| crystal | space group | case | functional | remark | result | observed |
|---|---|---|---|---|---|---|
| TiSi4TaC6 | P3m1 | +1.2% biaxial strain in the (10-10) plane | GGA-PBEsol | doubtful | electron-phonon coupling parameter 0.541; 300 K electron mean free path 2.883 nm | - |
| CdCuVO4 | Cm | - | GGA-PBEsol | doubtful; without LO-TO splitting | highest optical phonon frequency at Γ 703 1/cm | - |
| AlSSbSi | No. 156 | - | PET-MAD-S 1.6+D3(BJ) (machine-learned potential) | - | mean atomic volume 25.0 Å^3/atom | - |
| AlAs4In3 | No. 160 | [11-20] axis strained uniaxially by +1.6% | GGA-PBEsol | - | lowest zone-center optical phonon frequency (negative if imaginary) 35.31 1/cm | - |
| BaNiZnAl2 | I4mm | - | rVV10+U | - | calculated Eg 0.00 eV | - |
| Cd2Zn2S3Se | R3m | - | PET-OMAD-S (machine-learned potential) | - | VRH shear modulus G 22.55 GPa; Hill Young's modulus EH 60.46 GPa; c11 96.84 GPa; c12 45.67 GPa; c13 42.56 GPa; c33 114.4 GPa | - |
| GeO8Sn3 | No. 115 | under an applied pressure of 10 GPa | SevenNet-l3i5 (machine-learned potential) | - | mean atomic volume 12.6 Å^3/atom | - |
| HfSe | No. 109 | constrained to the HfS lattice | DFT-LDA | - | lowest zone-center optical phonon frequency (negative if imaginary) 132.5 1/cm | - |
| Zr2Co2Ag | Immm | -1.5% biaxial strain in the (001) plane | optB88-vdW+SOC | - | net spin moment 0.08 μ_B/atom | - |
| AlPtCu4 | F-43m | - | PET-OMAD-S (machine-learned potential) | - | lowest zone-center optical phonon frequency (negative if imaginary) 33.39 1/cm | - |
| Au4Pt2Rh3 | No. 42 | - | HSE | - | spin polarisation of the electronic states near the Fermi level -50.66 %; highest spin moment of any atom 1.397 μB | - |
| Al4GaSb5 | No. 119 | - | PET-OMAD-S+D3(BJ) (machine-learned potential) | - | VRH shear modulus G 29.34 GPa; Hill Young's modulus EH 74.90 GPa; c11 100.9 GPa; c12 23.76 GPa; c13 42.95 GPa; c33 81.40 GPa | - |
| α-quartz GeO2 | No. 152 | [1-100], [11-20] shear strain component = +2.25% | GGA-PBEsol | - | lowest zone-center optical phonon frequency (negative if imaginary) 112.8 1/cm; average high-frequency dielectric constant 3.209; directionally averaged long-wavelength refractive index 1.791 | unstrained GeO2 (P42/mnm): electronic permittivity = 4.1 (in the basal plane); unstrained GeO2 (quartz, P3121): refractive index = 1.735 |
| Cd2Mn3SSe4 | R3m | - | HSE | not the ground state | net spin moment 1.50 μ_B/atom | - |
| N3Sc4 | No. 221 | - | r²SCAN | - | formation energy per atom -1.82 eV per atom | - |
| Cl3HgILi2 | No. 1 | - | PET-OMat-S (machine-learned potential) | - | bulk modulus B 14 GPa | - |
| ScYZn6 | No. 123 | - | DFT-LDA | - | formation energy per atom -0.35 eV per atom | - |
| NbOsSb | No. 216 | - | HSE | - | calculated Eg^dir 2.297 eV; orientationally averaged effective hole mass (harmonic average) 0.488 m_e | - |
| BaCuGaSi2 | No. 119 | - | HISS | without LO-TO splitting | highest optical phonon frequency at Γ 395 1/cm | - |
| AgAlTe2 | No. 166 | - | GGA-PBEsol | - | lowest zone-center optical phonon frequency (negative if imaginary) 40.47 1/cm | - |
| C4Ge3Si3 | No. 44 | - | HSE | - | mean density of states in a window of roughly ±0.2 eV centred on EF 0.083 states/eV per atom | - |
| Ge3Y2Zn | No. 187 | - | DFT-LDA | - | mean density of states in a window of roughly ±0.2 eV centred on EF 0.291 states/eV per atom | - |
| BeO | No. 216 | under an applied pressure of 2 GPa | vdW-DF3-opt1 | - | mean atomic volume 6.8 Å^3/atom | BeO (P63mc) at ambient pressure: volume = 6.90 Å³/atom (diffraction) |
| BP | R-3m | - | DFT-LDA | - | calculated Eg 0.73 eV | BP (zinc blende, F-43m): band gap = 2.0 eV |
| Br2Li5N | No. 71 | under an applied pressure of 12 GPa | r2SCAN+D4 | - | static relative permittivity 6.2 | - |
| Co2LaMn | No. 166 | - | optB86b-vdW | - | net spin moment 0.95 μ_B/atom | - |
| B2O5PbSZr | No. 1 | - | GGA-PBEsol | - | average high-frequency dielectric constant 4.904; directionally averaged long-wavelength refractive index 2.215 | - |
| CHfN3Zr3 | No. 38 | - | HSE12s+SOC | - | calculated Eg 0.00 eV | - |
| Li2TlInI4 | P2/m | - | GGA-PBEsol | - | orientationally averaged effective hole mass (harmonic average) 0.432 m_e; VRH shear modulus G 8.96 GPa; Hill Young's modulus EH 23.34 GPa; Poisson's ratio (Voigt–Reuss–Hill average) 0.302; polycrystalline longitudinal sound velocity 2.428 km s⁻¹ | - |
| ClF6K | No. 148 | - | GGA-PBEsol | - | c44 6.32 GPa; Poisson's ratio (Voigt–Reuss–Hill average) 0.297; polycrystalline longitudinal sound velocity 2.842 km s⁻¹; S-wave velocity of the polycrystalline material 1.528 km s⁻¹; Debye temperature ΘD from the average sound velocity 207.2 K | - |
| CuMgRuZr | No. 99 | - | PET-OMat-S (machine-learned potential) | - | c44 45.21 GPa; Poisson's ratio (Voigt–Reuss–Hill average) 0.305; polycrystalline longitudinal sound velocity 4.869 km s⁻¹; S-wave velocity of the polycrystalline material 2.579 km s⁻¹; Debye temperature ΘD from the average sound velocity 335.2 K | - |
| GdTaO4 | P2/c | +2% biaxial strain in the (001) plane, other dimensions held | PET-OMat-S (machine-learned potential) | without LO-TO splitting | highest optical phonon frequency at Γ 757 1/cm | - |